GeSb2Se4 (R3m)
functional: rev-vdW-DF2
lattice parameter along the a axis: 4.023 angstrom
unit-cell edge length c: 39.01 angstrom
density ρ: 5.757 g/cm3
average nearest-neighbour interatomic distance: 2.792 angstrom
average interlayer spacing: 13.00 angstrom

WZr2Hf2C5 (R-3m), N dopant on a C site (N_C) (next to 6 Zr), dopant: N, 6.67%
functional: DFT (PBEsol)
lattice parameter along the a axis: 3.228 angstrom
unit-cell edge length c: 39.52 angstrom
relative change in volume per atom: -0.457 %

Al3NO3 (R-3m), Si dopant on a N site (Si_N), 1 of 4 replaced
functional: DFT (PBE)
lattice parameter along the a axis: 5.757 angstrom
unit-cell edge length c: 14.77 angstrom
average of the 4 shortest interatomic distances from the doping site: 2.256 angstrom
relative change in volume per atom: 7.541 %

ZnMgSe2 (P3m1), As dopant on a Se site (As_Se) (next to 1 Mg and 3 Zn), 1 of 18 replaced
functional: DFT (r2SCAN)
lattice parameter along the a axis: 4.092 angstrom
unit-cell edge length c: 6.771 angstrom
average of the 4 shortest interatomic distances from the doping site: 2.492 angstrom
relative change in volume per atom: 0.092 %

WMoS2Se2 (P-6m2), under -1.5% of biaxial strain in the (0001) plane (on the ordered crystal's own axes)
functional: PBE+D3(BJ)
lattice parameter along the a axis: 3.163 angstrom
unit-cell edge length c: 12.52 angstrom

PbTiBa2O6 (Fm-3m), In dopant on a Pb site (In_Pb), 1 of 4 replaced
functional: DFT (PBEsol)
lattice parameter along the a axis: 8.251 angstrom
average of the 6 shortest interatomic distances from the doping site: 2.174 angstrom
relative change in volume per atom: -0.202 %

kyawthuite (BiSbO4)
functional: DFT (PBE)
lattice parameter along the a axis: 12.16 angstrom
cell length b: 4.971 angstrom
unit-cell edge length c: 5.645 angstrom
experiment: b = 4.878 Å (single crystal, single-crystal XRD, on the paper's own axes)

Al5Ta3 (Pmmm)
functional: DFT (PBE)
lattice parameter along the a axis: 3.874 angstrom
cell length b: 4.076 angstrom
unit-cell edge length c: 8.303 angstrom

Ga2SeS, two-dimensional (2D) nanosheet
functional: DFT (PBEsol)
lattice parameter along the a axis: 3.670 angstrom
average nearest-neighbour interatomic distance: 2.408 angstrom
vertical distance between the top and bottom atoms: 4.729 angstrom
avg. distance from S to its 3 NNs: 2.370 angstrom

Al2ScN3 (Immm), B dopant on an Al site (B_Al), 1 of 10 replaced
functional: DFT (r2SCAN)
lattice parameter along the a axis: 2.938 angstrom
cell length b: 4.332 angstrom
unit-cell edge length c: 8.922 angstrom
relative change in volume per atom: 0.670 %

In2AlPAs2 (Cm)
functional: DFT (PBE)
lattice parameter along the a axis: 13.92 angstrom
cell length b: 4.210 angstrom
unit-cell edge length c: 5.957 angstrom

defect chalcopyrite Ga2ZnS4 (I-4)
functional: DFT (PBEsol)
lattice parameter along the a axis: 5.255 angstrom
unit-cell edge length c: 10.32 angstrom
experiment: a = 5.274, c = 10.44 Å (thiogallate)